When cubic TeO3 (tellurium(VI) oxide) (Im-3) is calculated with r²SCAN+rVV10, the bulk elastic modulus is 137 GPa.

We ran DFT (PBEsol) on Cu2Mg9S10 (P-3m1) and found that its bulk elastic modulus is 81 GPa.

When monoclinic Fe3CoSi8 (C2/m) is calculated with r2SCAN meta-GGA, the bulk elastic modulus is 191 GPa.

We ran r2SCAN meta-GGA on LuTc2AlC (Cmcm) and found that its bulk elastic modulus is 164 GPa.

We ran r2SCAN meta-GGA on Ta2SiC (P63/mmc) and found that its bulk elastic modulus is 237 GPa.

We ran r2SCAN meta-GGA on Sc2B2O (P63/mmc) and found that its bulk elastic modulus is 192 GPa.

We ran r2SCAN meta-GGA on α-gallia and found that its bulk elastic modulus is 235 GPa. In the lab, Ga2O3 (R-3c) shows a bulk modulus of 220 GPa (powder, synchrotron X-ray diffraction in a diamond-anvil cell).

When Pd5InTe2 (I4/mmm) is calculated with r2SCAN meta-GGA, the bulk elastic modulus is 32 GPa.

We ran r2SCAN meta-GGA on hexagonal Nb6Ga3N2 (P6_3/mcm) and found that its bulk elastic modulus is 190 GPa.

When orthorhombic PaNi2OsBe2 (Cmmm) is calculated with r2SCAN meta-GGA, the bulk elastic modulus is 193 GPa.

When cubic Ti4Tc2O (Fd-3m) is calculated with r2SCAN meta-GGA, the bulk elastic modulus is 201 GPa.

When trigonal Ca2Bi2O7 (P3_121) is calculated with r2SCAN meta-GGA, the bulk elastic modulus is 118 GPa.